First-principles data

[GFN1-xTB (tight binding)] ordered Sn₀.₂₅Si₀.₇₅ (space group R3m, no. 160), ε_[112̄0] = +1%, uniaxial: volume = 24.2 Å³/atom
[DFT-PBEsol] As2 Ga3 P1 (space group Imm2, no. 44): volume = 21.8 Å³/atom
[MACE-MPA-0 (machine-learned potential)] In3 Li5 O4 (space group Cm, no. 8): volume = 14.8 Å³/atom
[DFT-PBE] WP2 (space group C2/m), at 3 GPa: volume = 14.6 Å³/atom; vs lab value: WP2 (C2/m) at ambient pressure: volume 14.60 Å³/atom (diffraction)
[DFT-PBE] Al1 Cu1 (space group P1̄, no. 2): volume = 14.2 Å³/atom; vs lab value: Al1 Cu1 (C2/m): volume 14.03 Å³/atom (diffraction)
[DFT-PBE] ordered Hf₀.₃₇₅Ti₀.₆₂₅N (space group Pmmm, no. 47): volume = 10.5 Å³/atom
[PET-OMat-S (machine-learned potential)] K1 Li1 N2 Sn1 (space group P4̄m2, no. 115), +0.5% (100) biaxial strain: volume = 17.8 Å³/atom
[DFT-PBEsol] Ag2 Cu1 Sn1 (space group Pmm2, no. 25): volume = 16.8 Å³/atom
[DFT (LDA)] Pb1 Si2 (space group P3m1, no. 156): volume = 24.6 Å³/atom
[SevenNet-0 (machine-learned potential)] La2 Mo1 N2 O2 (space group P6̄m2, no. 187) (remark: doubtful: it relaxed to a cell whose proportions differ from the given one's by over 8%): volume = 16.6 Å³/atom
[DFT (r2SCAN)] BaSrRu2O6 (space group P4/mmm): volume = 12.6 Å³/atom
[DFT-PBEsol] Sc5InN6 (space group C2/m), +2% biaxial strain in the (001) plane: volume = 11.7 Å³/atom
[DFT-PBE] Cu1 Zr1 (space group Pm3̄m, no. 221): volume = 17.4 Å³/atom
[DFT-PBE] Co3 Fe13 (space group P4/mmm, no. 123), -1.5% (001) biaxial strain: volume = 11.4 Å³/atom
[SevenNet-0 (machine-learned potential)] Al2 In1 N6 Sc3 (space group C2/m, no. 12): volume = 10.9 Å³/atom
[PET-OMAD-S (machine-learned potential)] Al1 N3 Zr4 (space group P6₃/mmc, no. 194), P = 10 GPa: volume = 13.2 Å³/atom